Calculated properties

r²SCAN+U+rVV10 shifted to the HSE06 gap run on monoclinic Br₂Mn₄O₇SiTe (P2₁/m, no. 11) finished: direct absorption onset at α = 1 μm⁻¹ = 3.83 eV, computed excess of the optical onset over the energy gap = 0.05 eV, direct absorption onset at α = 10 μm⁻¹ = 4.49 eV, α at 589 nm (direct transitions only) = 0.00 per μm, ideal PCE at 0.5 μm absorber thickness (direct transitions only) = 0.2 %
r2SCAN meta-GGA run on tetragonal CoPt₂Ti (I4/mmm, no. 139) finished: net magnetic moment μ = 0.45 Bohr magnetons per atom
r²SCAN+rVV10 run on monoclinic C₁₆H₆S₆ (C2/c, no. 15) finished: atomic volume = 12.4 Å3/atom [observed: volume 12.73 Å³/atom (160 K, diffraction)]
r2SCAN meta-GGA run on tetragonal BiMgRh₂ (I4/mmm, no. 139) finished: reflectance dip wavelength = 510 nm, reflectance at the dip minimum = 50 %
r²SCAN+rVV10 run on hexagonal BrClHTm (P6₃mc, no. 186) finished: average QTAIM atomic volume of Tm = 13.3 Å³, average QTAIM atomic volume of H = 6.8 Å³, average QTAIM atomic volume of Br = 31.4 Å³, average QTAIM atomic volume of Cl = 27.9 Å³
r2SCAN meta-GGA run on tetragonal MgPd₆Zr (P4/mmm, no. 123) (remark: metallic, and in good metals electrons carry most of the heat) finished: bulk/shear modulus ratio = 2.76, longitudinal sound velocity = 4.89 km s⁻¹, vt = 2.42 km s⁻¹, vm = 2.71 km s⁻¹, Debye temperature TD = 323 K, glass limit of κ_lat = 0.87 W/m·K
r²SCAN+rVV10 run on VTcSe4 (Cm) finished: atomic volume = 20.3 Å3/atom
r2SCAN meta-GGA run on orthorhombic CsF₆MgNp (Imma, no. 74) finished: electron density-of-states effective mass = 37 m0, CB effective density of states at 300 K = 5.7e+21 cm⁻³, spacing of the two lowest conduction bands in the spin channel of the CBM = 0.17 eV, effective hole mass for density of states calculations = 32 m0, effective density of states for holes at T = 300 K = 4.6e+21 cm⁻³, ΔE to next VB (same spin) = 0.09 eV
r²SCAN+rVV10 run on In4SiS4 (Cc) finished: effective mass of holes in the b direction = 0.37 m0, hole band mass in a direction inclined at 4° to [001] = 0.77 m0, hole effective mass at 4° from the a* axis = 3.3 m0
r2SCAN meta-GGA run on rhombohedral Al₉Ca₂La (R-3m, no. 166) finished: reflectance at 450 nm = 64 %, reflectance at 550 nm = 64 %, reflectance at 633 nm = 69 %, reflectance at 650 nm = 68 %
r2SCAN meta-GGA run on tetragonal AgPd₇Se₂ (I4/mmm, no. 139) finished: density of states at the Fermi level = 0.68 per eV per atom
r²SCAN+U run on cubic F₆InU (Fm-3m, no. 225) finished: spacing of the two lowest conduction bands in the spin channel of the CBM = 0.00 eV, hole mass = 10 m0, effective hole mass for density of states calculations = 14 m0, effective density of states for holes at T = 300 K = 1.3e+21 cm⁻³, ΔE to next VB (same spin) = 0.00 eV
r2SCAN meta-GGA run on orthorhombic Pd₅Pt₂Ta (Pbam, no. 55) finished: width of the hyperbolic frequency range = 0.00 eV, mean imaginary part of the interband dielectric function from 800 to 2500 nm = 60
r2SCAN meta-GGA run on HfCr6Ga6 (Imm2) finished: Fermi-level DOS including spin-orbit effects = 0.44 per eV per atom
r2SCAN meta-GGA run on cubic Al₁₂LaMg₁₆ (I-43m, no. 217) finished: La 5d partial density of states at the Fermi level per eV per La atom = 0.71, La 4f partial density of states at the Fermi level per eV per La atom = 0.16, Al 3p partial density of states at the Fermi level per eV per Al atom = 0.33
r2SCAN meta-GGA run on orthorhombic In₇Ni₅Sc (Imm2, no. 44) finished: unscreened Drude plasma frequency ħω_p = 2.85 eV, minimum unscreened plasma energy over polarizations = 2.52 eV, lowest plasmon energy = 12.90 eV, solar energy absorption of an opaque layer = 42 %, T_lum (film thickness 10 nm) = 21 %, width of the hyperbolic frequency range = 0.00 eV
r²SCAN+rVV10 run on orthorhombic Cs₃PaTe₄ (Cmmm, no. 65) finished: electron density-of-states effective mass = 11 m0, CB effective density of states at 300 K = 9.7e+20 cm⁻³, energy separation to the next conduction band = 0.00 eV, hole mass = 0.84 m0, effective hole mass for density of states calculations = 0.79 m0, effective density of states for holes at T = 300 K = 1.8e+19 cm⁻³
r2SCAN meta-GGA run on orthorhombic GePt₆Rh (Fmmm, no. 69) finished: average QTAIM atomic volume of Rh = 13.6 Å³, average QTAIM atomic volume of Pt = 15.9 Å³, average QTAIM atomic volume of Ge = 11.9 Å³
r²SCAN+rVV10 run on monoclinic BrCs₆F₃H₂ (C2/m, no. 12) finished: fluorine 2p occupation number per atom = 5.9, fluorine 2p band centre (filled states only, valence band top at zero) = -3.04 eV
r2SCAN meta-GGA run on triclinic AlF₈NaPb₂ (P-1, no. 2) finished: Al–F nearest-neighbor distance = 1.79 Å, Na–F nearest-neighbor distance = 2.19 Å, Pb–F nearest-neighbor distance = 2.35 Å
r²SCAN+rVV10 run on C8H14F3PS (P-1) finished: C–H nearest-neighbor distance = 1.09 Å, C–F nearest-neighbor distance = 1.31 Å, C–C nearest-neighbor distance = 1.33 Å, C–P nearest-neighbor distance = 1.81 Å, P–S nearest-neighbor distance = 1.95 Å
r2SCAN meta-GGA run on tetragonal CuPd₄ (I4/mmm, no. 139) finished: ωp = 5.94 eV, root-mean-square Fermi velocity = 3.88 ×10⁵ m/s, product of electrical resistivity ρ and carrier mean free path λ = 7.42 ×10⁻¹⁶ Ω m², lowest plasma frequency ωp = 5.54 eV, Drude plasma energy (maximum over directions) = 6.14 eV, ρλ product along the best axis = 6.59 ×10⁻¹⁶ Ω m²
r2SCAN meta-GGA run on monoclinic F₈Li₂NaTi (P2/m, no. 10) finished: magnitude of the Li quadrupole coupling constant = 0.056 MHz, highest Li NQR frequency = 0.028 MHz, principal EFG component Vzz at the Ti site = -1.03 ×10²¹ V/m², titanium electric field gradient (EFG) asymmetry parameter = 0.49, magnitude of the Ti quadrupole coupling constant = 6.14 MHz, highest Ti NQR frequency = 1.28 MHz
r²SCAN+U shifted to the HSE06 gap run on tetragonal F₆Mg₂V (P4₂/mnm, no. 136) finished: long-wavelength refractive index = 1.44, ε_inf = 2.07, n(589 nm) = 1.45, long-wavelength refractive-index anisotropy = 0.014, 589 nm birefringence = 0.014, Abbe number (νd) = 98